Calculated properties

Calculations on a thin (110)-oriented layer of Ni4Zn (about 12 Å thick ({210} on the underlying cubic axes), with Pt for the outermost Ni) with PBEsol+DMFT yield a maximum PM-phase persistent d-shell moment of 0.454 μB, a largest instantaneous d-electron local moment of 1.025 μB and an effective mass enhancement of 2.087.

Calculations on GdB4 (P4/mbm) with hybrid DFT (HSE06) yield a N(E) within ~0.4 eV of EF of 0.097 states/eV per atom, a spin polarisation of the electronic states near the Fermi level of -9.09 % and a largest single-site spin moment (m_max) of 7.019 μB. Experimentally, GdB4 (P4/mbm) has an ordered moment of 7.14 μB (for Gd, give or take 0.17, at 2.2 K, by spherical neutron polarimetry, on a single crystal).

Calculations on Ba3Au8Sn3 (C2/m) with DFT (r2SCAN) yield a formation energy from the elements of -0.6 eV atom⁻¹.

With DFT-PBEsol, we obtain for Pt(Ir) in Ga2Ir2LaSr (P-3m1, trigonal) (1 in 8) a N(E) within ~0.4 eV of EF of 0.564 states/eV per atom.

Calculations on monoclinic germania (001) (4.4 Å film) with r²SCAN+rVV10 yield an ionization potential (IP) of 7.4 eV.

With PET-OMAD-S (machine-learned potential), we obtain for Bi substituting for Si in Cu2CdSiSe4 (Pmn21) (1 in 4) a ΔE_sub of 1.4 eV.

With GAM, we obtain for Ba(Rb) in LaMo2O8Rb (P4/nnc, tetragonal) (1 in 4) a ΔE_sub of -0.6 eV.

Calculations on a (10-10) film of SrMgAg2Ga2 (about 12 Å thick, with Hg for the outermost Ag) with DFT-PBEsol (remark: doubtful) yield a N(E) within ~0.2 eV of EF of 0.395 states/eV per atom.